{"compound": "Pb2SSe", "space_group": "C2/m", "method": "DFT (PBEsol)", "calculated smallest direct gap [eV]": 0.174, "measured": "PbS0.5Se0.5 (alloy, Fm-3m): band gap = 0.33 eV (300 K)"}
{"compound": "VSSe", "system": "free-standing 2D crystal, on the lattice of TiSSe", "method": "HSE06 hybrid DFT", "net magnetic moment [μB/atom]": 0.33}
{"compound": "2H-AgInO2", "space_group": "P6_3/mmc", "method": "PET-OMAD-S (machine-learned potential)", "volume [Å³/atom]": 14.7, "measured": "AgInO2 (R-3m): volume = 14.63 Å³/atom (diffraction)"}
{"compound": "WMo3S4Te4", "space_group": "Pm", "system": "+3% biaxial strain in the (001) plane", "method": "rev-vdW-DF2", "hole mass (harmonic mean over directions) [m_e]": 0.915, "energy relative to the unstrained cell [meV/atom]": 22.38, "mean in-plane stress, positive in tension [GPa]": 5.342}
{"compound": "Cs2TiGe3O9", "space_group": "P6_3/m", "system": "+1.5% biaxial strain in the (0001) plane", "method": "PET-MAD-S 1.6 (machine-learned potential)", "volume [Å³/atom]": 16.1, "measured": "unstrained Cs2TiGe3O9 (P63/m): volume = 15.46 Å³/atom (diffraction)"}
{"compound": "MgSc2Ga2", "space_group": "P4/mbm", "system": "+1% biaxial strain in the (001) plane", "method": "r2SCAN meta-GGA", "volume [Å³/atom]": 20.0, "measured": "unstrained MgSc2Ga2 (P4/mbm): volume = 20.07 Å³/atom (293 K, diffraction)"}
{"compound": "ZrTi3N4", "space_group": "R-3m", "system": "+1.5% biaxial strain in the (0001) plane", "method": "DFT (PBE)", "density of states within about 0.2 eV of the Fermi level [states/eV per atom]": 0.423, "energy relative to the unstrained cell [meV/atom]": 6.676, "mean in-plane stress, positive in tension [GPa]": 6.956}
{"compound": "SbGa2As3", "space_group": "P3m1", "method": "r2SCAN meta-GGA", "formation energy [eV/atom]": -0.12}
{"compound": "AsGa2BN4", "space_group": "Pm", "method": "DFT (PBE)", "mean distance from the As site to its 4 nearest neighbours [Å]": 2.109}
{"compound": "W2NCl8", "space_group": "P-1", "system": "-1% biaxial strain in the (001) plane", "method": "rev-vdW-DF2", "lattice constant a [Å]": 6.160, "lattice constant b [Å]": 6.222, "lattice constant c [Å]": 6.993, "density [g/cm³]": 4.208, "mean distance to the nearest neighbour [Å]": 2.190, "shortest distance from Cl to its first shell of neighbours [Å]": 2.271}
{"compound": "HfTiS4", "space_group": "P2/m", "system": "+2.25% shear strain between [010] and [001]", "method": "CHGNet 0.3.0+D3(BJ) (machine-learned potential)", "lowest optical phonon at the zone centre (negative if imaginary) [cm⁻¹]": -39.59}
{"compound": "InAl4As4Sb", "space_group": "Imm2", "method": "DFT-LDA", "lattice constant a [Å]": 4.115, "lattice constant b [Å]": 4.116, "lattice constant c [Å]": 29.07, "density [g/cm³]": 4.346, "mean distance to the nearest neighbour [Å]": 2.492, "shortest distance from Al to its first shell of neighbours [Å]": 2.457}
{"compound": "GeCd3Zn2O6", "space_group": "P3m1", "method": "DFT-LDA", "density of states within about 0.4 eV of the Fermi level [states/eV per atom]": 0.069}
{"compound": "GaS", "system": "free-standing 2D crystal", "method": "r²SCAN+D3(BJ)", "ionization energy [eV]": 6.52}
{"compound": "SrGa2As2", "space_group": "P2_1/c", "system": "-2% biaxial strain in the (001) plane", "method": "HSE06@PBE", "remark": "doubtful: the k-points may have missed a band edge, or a crossing of bands", "calculated band gap [eV]": 1.56}
{"compound": "K2Pb2Si2O7", "space_group": "P-3", "method": "DFT (PBE)", "formation energy [eV/atom]": -2.14}
{"compound": "Pb3HfTi2O9", "space_group": "P-3m1", "system": "-3% biaxial strain in the (10-10) plane, other dimensions held", "method": "DFT (PBE)", "remark": "doubtful", "energy relative to the unstrained cell [meV/atom]": 25.06}
{"compound": "Pb2HfZrO6", "space_group": "P4mm", "system": "-1.6% biaxial strain in the (110) plane", "method": "LAK", "calculated smallest direct gap [eV]": 3.019}
{"compound": "Mg2AgCd", "space_group": "Fm-3m", "system": "at 8 GPa", "method": "PET-MAD-S 1.6 (machine-learned potential)", "remark": "without LO-TO splitting", "highest zone-center phonon frequency [cm-1]": 273}
{"compound": "V2CoNiSi8", "space_group": "R3m", "method": "SevenNet-l3i5 (machine-learned potential)", "shear modulus (Hill average) [GPa]": 41.41, "Young's modulus (Hill average) [GPa]": 114.8, "elastic constant C11 [GPa]": 192.5, "elastic constant C12 [GPa]": 153.8, "elastic constant C13 [GPa]": 136.7, "elastic constant C33 [GPa]": 302.9}
{"compound": "SnReTe4", "space_group": "P-6m2", "system": "at 3 GPa", "method": "HSEsol", "net magnetic moment [μB/atom]": 0.11}
{"compound": "Zr5NiSb3", "space_group": "P6_3/mcm", "method": "DFT (PBE)", "volume [Å³/atom]": 20.8}
{"compound": "wurtzite CdSe", "space_group": "P63mc", "method": "DFT (PBE)", "lattice constant a [Å]": 4.387, "lattice constant c [Å]": 7.160, "density [g/cm³]": 5.325, "mean distance to the nearest neighbour [Å]": 2.685, "measured": "a = 4.298, c = 7.015 Å (wurtzite, 298 K), density = 5.68 g/cm³ (hexagonal, single crystal, 293 K)"}
{"compound": "Sb2SeTe2", "system": "free-standing 2D crystal", "method": "HSE06 hybrid DFT", "remark": "doubtful", "ionization energy [eV]": 5.61}